Calculations on MgCd3S2Se2 (R3m) with OFR2 yield a calculated band-gap energy of 0.29 eV.
Calculations on BaSnBi2 (Cmcm) (+3% biaxial strain in the (100) plane) with MACE-MPA-0 (machine-learned potential) yield an E_strain of 5.054 meV/atom and an average in-plane stress (tensile positive) of 0.739 GPa.
With GGA-PBEsol, we obtain for CsYCdSe3 (Cmcm) a crystal density of 5.173 g/cc, an average nearest-neighbor distance of 2.812 Å, a unit-cell edge length a of 4.217 Å, a b of 15.85 Å, a unit cell dimension c of 10.97 Å and an average of the 6 shortest interatomic distances from the Y site of 2.892 Å. Measurements on it find a density of 5.114 g/cm³ (orthorhombic, 153 K, calculated from X-ray cell) and a = 4.239, b = 15.819, c = 11.064 Å (153 K, diffraction, on the paper's own axes).
With rev-vdW-DF2, we obtain for S (P21/c) (at 8 GPa) a mean atomic volume of 18.3 Å^3/atom. In experiments on S (P21/c) at ambient pressure, the volume is 24.41 Å³/atom (diffraction).